Calculated properties

At the PET-OMat-S (machine-learned potential) level, Ta2NbGe3Si3 in C2, no. 5 (under uniaxial strain of +1% in the [100] direction) shows a volume per atom of 15.7 A^3/atom.
At the PBE+D3(BJ) level, Ga2TeSe in P-6m2 (-1.2% biaxial strain in the (0001) plane) shows a volume per atom of 26.8 A^3/atom.
According to DFT (r2SCAN), AlTaO4 in Cmmm, no. 65 (under 9 GPa pressure) has a volume per atom of 10.0 A^3/atom. As measured, AlTaO4 (C2/m) at ambient pressure has a volume of 11.73 Å³/atom (diffraction).
At the EAM (force field) level, fcc Al (face-centered cubic starting structure) shows a volume per atom of 16.6 A^3/atom. Experiment gives Al (Fm-3m) a volume of 16.41 Å³/atom (diffraction).
According to PET-OMat-S (machine-learned potential), TiRuP in P-62m, no. 189 has a volume per atom of 13.8 A^3/atom.
According to DFT (r2SCAN), Ga5P4As in Cm, no. 8 has a volume per atom of 20.7 A^3/atom.
According to MACE-MPA-0 (machine-learned potential), HfO2 in Pca2_1, no. 29 has a volume per atom of 11.2 A^3/atom. As measured, HfO2 (P21/c) has a volume of 11.53 Å³/atom (diffraction).
According to MEAM (force field), Fe2Co in R32, no. 155 (biaxial ε_∥ = -2.25%, (0001) plane) has a volume per atom of 11.2 A^3/atom.
According to DFT-PBE, Nb2CN in P4/nmm (-2.4% uniaxial strain along [001]) has a volume per atom of 10.9 A^3/atom.
According to PET-OMat-S (machine-learned potential), In2GaAs3 in Imm2, no. 44 has a volume per atom of 27.6 A^3/atom.
At the r2SCAN+rVV10 level, GaAlAsSb in Pmm2, no. 25 shows a volume per atom of 25.7 A^3/atom.
According to rev-vdW-DF2, WSeTe in P-6m2 has a volume per atom of 23.6 A^3/atom.
According to DFT-PBE, cubic SrVO3 (biaxial ε_∥ = -0.5%, (110) plane) has a volume per atom of 11.5 A^3/atom. Experimentally, unstrained SrVO3 (Pm-3m) has a volume of 11.35 Å³/atom (diffraction).
At the LAK level, InAlPAs in P3m1 shows a volume per atom of 25.0 A^3/atom.
At the DFT-PBEsol level, Ag2BiPS4 in C2/m, no. 12 shows a volume per atom of 19.0 A^3/atom.
At the DFT-PBE level, CdHgSTe in P4/mmm, no. 123 (under 1.5 GPa pressure) shows a volume per atom of 24.6 A^3/atom.
According to revPBE, BiAlO3 in R3m, no. 160 (biaxial ε_∥ = -1.2%, (0001) plane) has a volume per atom of 11.7 A^3/atom.
At the LAK level, In4P2AsSb in R3m, no. 160 (biaxial ε_∥ = -0.8%, (0001) plane) shows a volume per atom of 29.7 A^3/atom.
At the DFT-PBE level, GdAu in Pm-3m (at 4 GPa) shows a volume per atom of 23.0 A^3/atom. In the lab, GdAu (Pm-3m) at ambient pressure shows a volume of 23.35 Å³/atom (diffraction).
According to DFT-PBE, Ga3Al3PSb5 in P3m1 has a volume per atom of 28.9 A^3/atom.
At the DFT (r2SCAN) level, Sr2AlNbO6 in P4/mmm shows a volume per atom of 12.0 A^3/atom.
At the CHGNet 0.3.0 (machine-learned potential) level, HfSi2 in Fddd, no. 70 shows a volume per atom of 16.5 A^3/atom. In the lab, HfSi2 (Cmcm) shows a volume of 16.23 Å³/atom (diffraction).
According to rigid-ion Morse (force field), SnO2 in P6_222, no. 180 has a volume per atom of 24.0 A^3/atom. Experimentally, SnO2 (P42/mnm) has a volume of 11.92 Å³/atom (diffraction).
At the MACE-MPA-0 (machine-learned potential) level, NiCd2ZnSe4 in Pm, no. 6 shows a volume per atom of 25.5 A^3/atom.
At the DFT-PBEsol level, CaPbO2 in Pmma shows a volume per atom of 15.9 A^3/atom.
According to DFT-PBEsol, Mo in Im-3m has a volume per atom of 15.4 A^3/atom. Measurements on it find a volume of 15.57 Å³/atom (diffraction).
According to PBE+D2, Na2CaNI in P4/mmm has a volume per atom of 21.8 A^3/atom.
According to DFT-PBEsol, B2NSb in P3m1, no. 156 has a volume per atom of 11.8 A^3/atom.
At the DFT-PBE level, AgAl in Pmmn, no. 59 shows a volume per atom of 16.8 A^3/atom. In the lab, AgAl (R-3m) shows a volume of 17.18 Å³/atom (diffraction).
According to DFT-PBE, BaSrZr2O6 in P4/mmm has a volume per atom of 14.8 A^3/atom.
According to MACE-MPA-0 (machine-learned potential), Cu3SSe2 in Cmcm, no. 63 has a volume per atom of 19.1 A^3/atom.
At the DFT-PBE level, MgCaO2 in R-3m, no. 166 (biaxial ε_∥ = +1%, (11-20) plane) shows a volume per atom of 12.2 A^3/atom.